Simulation summary

Within PBEsol, a neutral Ta vacancy (6-fold site) in Ta2WCN2 (P1) (36-atom cell, from the pure elements) is found to have a formation energy E_f of 4.7 eV. Within DD-PBE0, Hf-site Ir (IrHf) in hafnium trisulphide (HfS3) (#11) (Ir doping level: 25%) is found to have a calculated HOMO-LUMO energy gap ΔE_HL of 1.001 eV, a total spin moment m_s of the cell of 1 Bohr magnetons and a largest local spin magnetic moment μ_spin of 0.384 Bohr magnetons. The (001) surface of La1 Mg2 Y2 (#63) (8.2 Å thin film) was studied in PBEsol, where its density of states within about 0.2 eV of the Fermi energy equals 1.336 states/eV per atom. The (100) surface of Al5 Co2 Ni1 (#107) (7.9 Å thin film) was studied in PBEsol, where its WF equals 4.6 eV. Within GAM, the (100) surface of ordered Mg0.4Zn0.6S (#119) (7.7 Å thin film) is found to have a calculated minimum direct band gap of 3.035 eV. The (100) surface of Ir2 Nb1 Ti1 Y1 (#119) (4.3 Å thin film) was studied in MS-PBEl, where its density of states within about 0.2 eV of the Fermi energy equals 0.843 states/eV per atom. Cr2 In1 Se4 (#141) was studied in SCAN+rVV10, where its density of states within about 0.4 eV of the Fermi energy equals 0.340 states/eV per atom, its spin polarisation of the electronic states near the Fermi level equals 41.39 % and its largest local spin magnetic moment μ_spin equals 3.311 Bohr magnetons. Br2 Cl4 H1 Os1 (#12) was studied in rev-vdW-DF2, where its largest local spin magnetic moment μ_spin equals 1.817 Bohr magnetons and its alloy formation enthalpy from the C2/m parent compounds OsHBr6 and OsHCl6 equals 6.230 meV/atom. Within HSE03, the (100) surface of LaNb2Al4 (I4/mmm) (10.5 Å film) is found to have a density of states within about 0.2 eV of the Fermi energy of 0.562 states/eV per atom. Neutral antisite As on the Ga sublattice (AsGa) (site 3 of 3) in Al2 As7 Ga5 (#44) (28-atom host supercell, chemical potentials taken from the elemental phases) was studied in PET-OMat-S (machine-learned potential), where its formation energy E_f equals 1.8 eV. Within LDA, Ga6 N1 P5 (#156) is found to have a calculated HOMO-LUMO energy gap ΔE_HL of 0.000 eV. The (100) surface of V7Sn (I4/mmm) (10.6 Å film) was studied in PBEsol, where its γ_surf equals 2.4 J/m2. The (010) surface of Fe1 Ga1 Pt3 (#15) (21.7 Å thin film) was studied in HSE06, where its calculated band-gap energy equals 0.0 eV. Ca1 N2 Sn1 (#166) was studied in WC, where its calculated band-gap energy equals 1.6 eV. Measurements on it find a band gap of 2.3 eV (UV-vis diffuse reflectance). B5 Cr2 Ir3 (#44) was studied in HSE06, where its density of states within about 0.4 eV of the Fermi energy equals 0.349 states/eV per atom. Within r2SCAN, Hg-site Al (AlHg) (site 2 of 2) in ordered Cd0.25Hg0.75Te (#115) (1 out of 12) is found to have a substitutional energy of -0.2 eV. Within HSE06, the (10-10) surface of As2 Cr3 Fe3 Ge1 (#189) (10.2 Å thin film) is found to have a magnetic moment per atom of 2.0 μ_B/atom. Within PBEsol, a neutral Ge monovacancy (VGe) in Al2 Co2 Ge1 (#164) (30-atom host supercell, chemical potentials taken from the elemental phases) is found to have a formation energy E_f of 3.6 eV. Within PBEsol+DMFT, Rh-site Al (AlRh) in L12 NbRh3 (Al doping level: 16.7%) is found to have a highest long-lived on-site d-electron moment in the paramagnetic (PM) phase of 0.125 Bohr magnetons and a largest instantaneous d-electron local moment of 1.713 Bohr magnetons. The (110) surface of Co1 Sn4 (#142) (6.5 Å thin film) was studied in HSE12, where its WF equals 4.4 eV. Pt-site Co (CoPt) in Cu1 P1 Pt1 S2 (#36) (1 out of 6) was studied in r2SCAN, where its unit cell dimension a equals 3.636 Å, its lattice parameter b equals 15.71 Å, its c equals 5.703 Å, its average distance from the impurity site to the 6 nearest atoms equals 2.295 Å and its relative change in mean atomic volume equals -1.822 %. Mn-site Cr (CrMn) in lithium permanganate (LiMnO4) (#63) (Cr doping level: 25%) was studied in r2SCAN, where its calculated HOMO-LUMO energy gap ΔE_HL equals 0.362 eV. Within rVV10, a sheet of F3 O1 Os1 (#63) (2-layer) is found to have a WF of 7.9 eV. Within r2SCAN-L, a neutral N monovacancy (VN) in C4 Hf5 N2 Ta1 (#164) (calculated in a cell of 36 atoms) is found to have a density of states within about 0.4 eV of the Fermi energy of 0.187 states/eV per atom. Sn1 V5 (#65) was studied in r2SCAN, where its unit cell dimension a equals 4.349 Å, its lattice parameter b equals 12.49 Å, its c equals 3.201 Å, its density equals 7.133 g/cm³, its average nearest-neighbour interatomic distance equals 2.554 Å and its average nearest-neighbor distance around V (CN = 8) equals 2.649 Å. NbMoN2 (P63/mmc) was studied in PBEsol, where its density of states within about 0.2 eV of the Fermi energy equals 0.283 states/eV per atom. The (110) surface of Ga1 Pd1 Zr2 (#123) (6.4 Å thin film) was studied in r2SCAN+SOC, where its γ_surf equals 1.6 J/m2. Within optPBE-vdW, antiperovskite Sr3SnO is found to have a compression modulus of 46 GPa. Within r2SCAN+D3(BJ)+SOC, the (100) surface of Al1 Ba1 Sn1 Zn2 (#107) (9.2 Å thin film) is found to have a density of states within about 0.2 eV of the Fermi energy of 0.417 states/eV per atom. Within OFR2, Li substituting for Pd (next to 4 Ag and 8 Pd) in HfPd6Ag (P4/mmm) (1 in 24) is found to have a substitutional energy of -0.5 eV. A neutral Ti monovacancy (VTi) (site 2 of 3) in Ga2 N3 Ti5 (#166) (40-atom host supercell, chemical potentials taken from the elemental phases) was studied in r2SCAN+SOC (remark: doubtful: it includes the strain energy of another functional's geometry), where its formation energy E_f equals 3.3 eV. Within r2SCAN+D3(BJ), YAg8 (I4/mmm) is found to have a calculated band-gap energy of 0.0 eV.